- GeSnO3 (I4/m), at 0.5 GPa: PBE mh* (harmonic average over directions) 3.907 m_0
- ZnNi3O4 (R-3m): mBJ electron band mass 0.36 m_0
- InGaAlP3 (Imm2), +2% biaxial strain in the (001) plane: PBEsol electron band mass 0.16 m_0
- WMoAl10 (P312): EAM (force field) second-order elastic constant C44 14.70 GPa, Voigt-Reuss-Hill Poisson ratio ν_VRH 0.363, speed of sound (longitudinal, polycrystalline) 4.651 km s⁻¹, transverse wave speed cT in a polycrystalline solid 2.156 km s⁻¹, Debye temperature ΘD from the average sound velocity 281.3 K
- TaNbCo6 (P4/mmm), +4.5% uniaxial strain along [001], other dimensions held: PBEsol calculated band gap Eg 0.00 eV
- GeSi2O6 (C2): rigid-ion Morse (force field) mean atomic volume 13.7 A^3/atom
- Zn3SeTe2 (Cmc2_1): PBE calculated smallest valence-to-conduction band gap at the same k-point 0.965 eV
- Y2O3 (P6/mmm): PBE (remark: without LO-TO splitting) highest phonon wavenumber at q = 0 (without LO–TO splitting) 629 cm^-1 [measured: Y2O3 (Ia-3): highest zone-centre phonon = 592 cm⁻¹ (powder, Raman)]
- body-centered cubic sodium: WC DOS near EF (about ±0.2 eV) 0.462 states/eV per atom, avg. Fermi velocity vF 10.66 10⁵ m/s
- OsCoSb4 (P2/m), +2% biaxial strain in the (001) plane: SevenNet-l3i5 (machine-learned potential) strain-induced change in total energy 6.409 meV per atom, average in-plane stress (tensile positive) 2.326 GPa
- Co3Cu3Sn2 (Pmm2), -1.2% uniaxial strain along [100]: PBE net magnetic moment μ 0.31 Bohr magnetons per atom
- Sc2O3 (R-3c), at 4 GPa: PBE mean atomic volume 11.6 A^3/atom [measured: Sc2O3 (Ia-3) at ambient pressure: volume = 11.89 Å³/atom (296 K, diffraction)]
- NaEuCd2 (P4/mmm): SevenNet-l3i5 (machine-learned potential) bulk modulus K 15 GPa
- Bi2Sb2S3Te3 (Cm), +2% biaxial strain in the (010) plane, other dimensions held: LDA electron band mass 0.17 m_0
- GeSiO4 (Cmmm): PBEsol shear modulus (VRH average) 166.6 GPa, Young's modulus E in the Hill approximation 414.3 GPa, Voigt-Reuss-Hill Poisson ratio ν_VRH 0.244, speed of sound (longitudinal, polycrystalline) 9.687 km s⁻¹, transverse wave speed cT in a polycrystalline solid 5.638 km s⁻¹, Debye temperature ΘD from the average sound velocity 905.4 K
- MgZnSeTe (Pmm2), +1.5% biaxial strain in the (001) plane, other dimensions held: HSE06 calculated smallest valence-to-conduction band gap at the same k-point 2.169 eV
- cubic perovskite barium zirconate, started as Pm-3m: SevenNet-l3i5 (machine-learned potential) mean atomic volume 15.4 A^3/atom [measured: volume = 14.73 Å³/atom (diffraction)]
- In4Ga2P3As3 (Cm): SCAN electron band mass 0.05 m_0
- cubic cesium lead bromide (Pm-3m), +2.4% uniaxial strain along [110], other dimensions held: PBEsol calculated smallest valence-to-conduction band gap at the same k-point 1.455 eV
- In2Mn2N3Cl3 (P-6m2): LDA (remark: doubtful: it includes the strain energy of another functional's geometry) enthalpy of formation -0.32 eV/atom
- In4Ga2PAs5 (C2), +1.5% biaxial strain in the (001) plane, other dimensions held: SevenNet-0 (machine-learned potential) strain-induced change in total energy 3.846 meV per atom, average in-plane stress (tensile positive) 1.468 GPa
- MgZn5O6 (C222), -1.5% uniaxial strain along [001]: SevenNet-0 (machine-learned potential) mean atomic volume 12.4 A^3/atom
- CdZnSe2 (P3m1), +1.5% shear strain between [1-100] and [0001]: GLLB-SC calculated smallest valence-to-conduction band gap at the same k-point 1.599 eV [measured: unstrained CdZnSe2 (alloy, F-43m): band gap = 2.1 eV (experimental value quoted from Adachi's 2009 compilation)]
- BaSrHfSnO6 (I-4): PBE lowest optical-branch frequency at the BZ center (negative for an imaginary mode) -43.67 cm^-1, average high-frequency dielectric constant 4.390, directionally averaged long-wavelength refractive index 2.095, refractive index difference ne − no 0.019